First-principles data

Calculations on Ga2PAs (P21/m) with LDA (VWN) yield a calculated widest DOS gap near the Fermi level E_F of 0.327 eV and a calculated electronic gap between occupied and empty levels of 0.327 eV. When Ga2PAs (alloy, F-43m) is measured, the band gap is 2.0 eV (300 K).

Calculations on the point defect Se_{Sn}^0 (next to 4 S and 2 Se) in a sheet of Sn3S2Se4 (27-atom supercell) with hybrid DFT (HSE06) yield a CBM depth below vacuum of 4.79 eV.

Calculations on the point defect Sb_{Al} (next to 7 Al and 5 Mn) in rhombohedral Mn5Al8 (1 out of 16) with DFT (PBEsol) yield an electronic density of states near the Fermi level (within about 0.4 eV) of 0.635 states/eV per atom.

With DFT (r2SCAN), we obtain for cubic SrB6(110) (Pm-3m) (14.8 Å thick film) a nearest-neighbor distance averaged over all atoms of 1.881 angstrom, a geometric slab thickness excluding atomic radii of 13.54 angstrom and a minimum interatomic distance of 1.609 angstrom.

With hybrid DFT (HSE06), we obtain for the (11-20) surface of HfNb2WN4 (P-6m2) (7.4 Å film) (remark: doubtful: it includes the strain energy of another functional's geometry) a surface formation energy of 2.22 J/m2.

With TASK, we obtain for monoclinic TiVO4(010) (P2_1/m) (5.5 Å thick film) a magnetic moment of 0.17 μB per atom.

With hybrid DFT (HSE06), we obtain for m-HfO2(100) (10.0 Å thick film) an ionization energy of 8.26 eV.

With DFT (PBEsol), we obtain for tetragonal CsRbH2Br4 (I422) an atomic volume of 31.9 Å^3/atom.

With r2SCAN+D3(BJ), we obtain for a two-dimensional structure of monoclinic ZrTeSe4 (P2/m) (1-layer slab) a calculated VBM–CBM gap of 1.15 eV.

Calculations on triclinic PVS4 (P-1) with PBEsol+DMFT yield a maximum dynamically screened moment of a d shell in the paramagnetic state of 0.982 μ_B and a largest instantaneous d-shell moment m_inst of 1.986 μ_B.

With hybrid DFT (HSE06), we obtain for orthorhombic Mg4La2RhAg (Amm2) an electronic density of states near the Fermi level (within about 0.4 eV) of 0.491 states/eV per atom.

With LAK, we obtain for tetragonal Rb2PdI6(101) (I4/m) (12.7 Å thick film) an ionization energy of 5.78 eV.

Calculations on the point defect Mn_{Sc} in tetragonal Sc2RuBi (P4/mmm) (1 out of 16) with DFT (PBEsol) yield an electronic density of states near the Fermi level (within about 0.4 eV) of 0.390 states/eV per atom, a DOS spin polarization near E_F of 1.15 %, a total spin magnetic moment of the cell of 4.469 μ_B and a maximum local spin moment of 3.839 μ_B.

With DFT (LDA), we obtain for a neutral Sb vacancy in Zr6BiSb (Pm-3) (32-atom cell, from the pure elements) (remark: doubtful: it includes the strain energy of another functional's geometry) an E_f of 4.69 eV.

Calculations on BiSb3S8 (Cm) with r2SCAN+D3(BJ) yield a conduction-band effective mass of 0.36 m0.

With PET-MAD-S 1.6 (machine-learned potential), we obtain for half-Heusler HfPtPb(110) (6.8 Å thick film) a surface formation energy of 1.60 J/m2.

Calculations on tetragonal LaPdSi(100) (I4_1md) (8.5 Å thick film) with vdW-DF2 yield a vacuum work function of 3.08 eV.

With hybrid DFT (HSE06), we obtain for trigonal TaTi2C3(11-20) (P-3m1) (9.2 Å thick film) an electronic density of states near the Fermi level (within about 0.2 eV) of 0.249 states/eV per atom.

Calculations on the point defect Cl_{O} in rhombohedral Li6UO6 (R-3m) (1 out of 24) with DFT (PBEsol) yield a total spin magnetic moment of the cell of 1 μ_B and a maximum local spin moment of 0.523 μ_B.

With r2SCAN+D3(BJ), we obtain for SnPtO4 (C2/m) an E_form of -1.15 eV atom⁻¹.

Calculations on the (100) surface of LaFeCoB2 (I-4m2) (5.4 Å film) with vdW-DF-C09 (remark: doubtful: it includes the strain energy of another functional's geometry) yield a surface formation energy of 2.85 J/m2.

Calculations on trigonal SnNi2S3 (P-3m1) with GAM (remark: doubtful: it relaxed to a cell whose proportions differ from the given one's by over 8%) yield an electronic density of states near the Fermi level (within about 0.4 eV) of 0.479 states/eV per atom, a DOS spin polarization near E_F of -7.86 % and a maximum local spin moment of 1.094 μ_B.

With r2SCAN+D3(BJ), we obtain for the point defect Va_{S}^0 (site 2 of 2) in rhombohedral KTiS2 (R3m) (28-atom host supercell, chemical potentials taken from the elemental phases) an E_f of 4.14 eV.

Calculations on S substituting for As in In4PAsSb2 (Amm2) (1 in 4) with DFT (LDA) yield a substitution energy of -0.35 eV.

With hybrid DFT (HSE06), we obtain for the point defect B_{Si} (site 1 of 2) in tetragonal MgCdSi2P4 (I-4) (1 out of 8) a calculated widest DOS gap near the Fermi level E_F of 1.896 eV and a calculated electronic gap between occupied and empty levels of 0.000 eV.

With BEEF-vdW, we obtain for the (110) surface of Mg5Pd4Ni (P4/mmm) (8.5 Å film) (remark: doubtful: it includes the strain energy of another functional's geometry) a surface formation energy of 1.15 J/m2.

Calculations on hexagonal MgPbSSe(11-20) (P-6m2) (8.0 Å thick film) with hybrid DFT (HSE06) yield a nearest-neighbor distance averaged over all atoms of 2.638 angstrom, a geometric slab thickness excluding atomic radii of 6.680 angstrom and a minimum interatomic distance of 2.508 angstrom.

Calculations on the (100) surface of Mn3Ga2Al (Cmmm) (3.8 Å film) with DFT (r2SCAN) yield a nearest-neighbor distance averaged over all atoms of 2.655 angstrom, a geometric slab thickness excluding atomic radii of 2.221 angstrom and a minimum interatomic distance of 2.642 angstrom.

With r2SCAN+D3(BJ), we obtain for tetragonal YB2C2 (I4/mcm) an atomic volume of 10.1 Å^3/atom.

With BEEF-vdW, we obtain for tetragonal Ti4WCo3(110) (P4/mmm) (8.5 Å thick film) an electronic density of states near the Fermi level (within about 0.2 eV) of 0.990 states/eV per atom.

Calculations on trigonal In2AlN3(10-10) (P-3m1) (8.2 Å thick film) with DFT (LDA) (remark: doubtful: it includes the strain energy of another functional's geometry) yield a surface formation energy of 2.17 J/m2.

Calculations on the (101) surface of Hf2Rh2Au (P4/mbm) (10.3 Å film) with BEEF-vdW (remark: doubtful: it includes the strain energy of another functional's geometry) yield a surface formation energy of 1.75 J/m2.